| crystal | symmetry | case | method | remark | result | expt. |
|---|---|---|---|---|---|---|
| TaNb2Mo | Immm | - | PET-MAD-S 1.6 (machine-learned potential) | without LO-TO splitting | highest zone-center phonon frequency 188 cm⁻¹ | - |
| orthorhombic Ti4N | #65 | - | r2SCAN | - | formation energy -0.86 eV per atom | - |
| tetragonal Hf2TiNbGe2 | #115 | - | PET-OMat-S (machine-learned potential) | - | shear modulus (Hill average) 60.14 GPa; Young's modulus (Hill average) 158.0 GPa; elastic constant C11 178.2 GPa; elastic constant C12 146.7 GPa; elastic constant C13 87.01 GPa; elastic constant C33 277.7 GPa | - |
| tetragonal Ba2Zn2AsSbF2 | #99 | - | GAM | without LO-TO splitting | highest zone-center phonon frequency 239 cm⁻¹ | - |
| hexagonal PtPd5 | #187 | - | EAM (force field) | - | bulk modulus 209 GPa | - |
| trigonal MgThI6 | #162 | - | SevenNet-l3i5+D3(BJ) (machine-learned potential) | - | formation energy -1.45 eV per atom | - |
| Al5P4Sb | R3m | +0.5% biaxial strain in the (0001) plane | PBEsol | - | lowest optical phonon at the zone centre (negative if imaginary) 47.65 cm⁻¹; mean lattice thermal conductivity at 300 K 25.42 W/(m K); lattice thermal conductivity across the c axis at 300 K 33.76 W/(m K); mean lattice thermal conductivity at 300 K with a single isotope of each element 25.56 W/(m K) | - |
| triclinic WSCl4 | #2 | - | PET-OMAD-S+D3(BJ) (machine-learned potential) | - | volume 23.1 Å³ per atom | volume = 26.27 Å³/atom (diffraction) |
| orthorhombic SrCaSb2O4Cl2 | #38 | - | PBEsol | - | mean electron effective mass 0.69 electron masses | - |
| rhombohedral CsRbS | #166 | - | PET-OMAD-S (machine-learned potential) | - | shear modulus (Hill average) 5.93 GPa; Young's modulus (Hill average) 15.81 GPa; elastic constant C11 22.40 GPa; elastic constant C12 11.71 GPa; elastic constant C13 12.71 GPa; elastic constant C33 22.65 GPa | - |
| monoclinic In2Ga2AsP2Sb | #3 | pressurized to 2 GPa | r2SCAN | - | longest distance from As to its first shell of neighbours 2.599 Å; change in volume -2.874 % | - |
| monoclinic KRuO3 | #11 | - | PBEsol | doubtful | shear modulus (Hill average) 28.69 GPa; Young's modulus (Hill average) 75.05 GPa; Poisson's ratio (Hill average) 0.308; longitudinal speed of sound in a polycrystal 4.815 km/s; transverse speed of sound in a polycrystal 2.537 km/s; elastic Debye temperature 350.2 K | - |
| tetragonal LaTiPt2Zn | #119 | biaxially strained by +0.75% in the (100) plane | HSE06 | - | density of states within about 0.2 eV of the Fermi level 0.727 states/eV per atom; energy relative to the unstrained cell 0.750 meV/atom; mean in-plane stress, positive in tension 0.794 GPa | - |
| monoclinic KSeO2H | #11 | - | MGGAC | doubtful | mean electron effective mass 0.91 electron masses | - |
| AgIn4AlSe8 | P-42m | - | PBEsol | - | formation energy -0.51 eV per atom | - |
| HfZr3Zn2In2 | I4mm | - | PBEsol | - | density of states within about 0.4 eV of the Fermi level 0.793 states/eV per atom; shear modulus (Hill average) 50.81 GPa; Young's modulus (Hill average) 131.9 GPa; highest zone-centre vibration of the computed cell 224.1 cm⁻¹; energy of mixing from Zr2ZnIn and Hf2ZnIn in the P4/mmm structure -1.276 meV/atom; Poisson's ratio (Hill average) 0.297 | - |
| orthorhombic Ga2BP3 | #44 | - | r2SCAN | - | mean electron effective mass 0.33 electron masses | - |
| orthorhombic ordered HgS0.6Te0.4 | #44 | - | PBEsol | metallic, and in good metals electrons carry most of the heat; the lattice part leaves out scattering by electrons, so may be too high | lowest optical phonon at the zone centre (negative if imaginary) 16.15 cm⁻¹; mean lattice thermal conductivity at 300 K 0.692 W/(m K); mean lattice thermal conductivity at 300 K with a single isotope of each element 0.693 W/(m K) | - |
| hexagonal Hf4InGaO2 | #187 | - | PBEsol | - | formation energy -1.32 eV per atom | - |
| orthorhombic La3Y3Hg3Mg2Al | #44 | - | MACE-MPA-0 (machine-learned potential) | without LO-TO splitting | highest zone-center phonon frequency 217 cm⁻¹ | - |
| tetragonal BeAg2SnSe4 | #82 | - | optB86b-vdW | doubtful: it includes the strain energy of another functional's geometry | formation energy -0.34 eV per atom | - |
| K2GeBr4 | C2/m | +0.5% biaxial strain in the (001) plane | PET-MAD-S 1.6 (machine-learned potential) | - | volume 32.0 Å³ per atom | - |
| AgAlS2 | Pna21 | at 6 GPa | PBEsol | without LO-TO splitting | highest zone-center phonon frequency 494 cm⁻¹ | - |
| trigonal GaAl2As3 | #156 | - | PBE0-1/3 | - | computed smallest direct gap 3.216 eV | - |